Computed values

Task: estimate the DFT (LDA) result for 3R-niobium(IV) selenide (R3m) (-4.5% (0001) biaxial strain).
Answer: theoretical E_gap 0.0 eV
Measurements on unstrained NbSe2 (P63/mmc) find a band gap of 0 eV (a metal, no gap).

Q: What does EAM (force field) give for W5Mo2 (I4/mmm)?
A: The atomic volume is 16 Å³ per atom.

Task: estimate the DFT-r2SCAN result for CoPtSi2 (P4mm) (remark: doubtful: it includes the strain energy of another functional's geometry).
Answer: ΔEf -0.4 eV atom⁻¹

Q: What does PBE+U give for orthorhombic barium nickel tetrafluoride (Cmc2_1)?
A: The ΔEf is -3.3 eV atom⁻¹.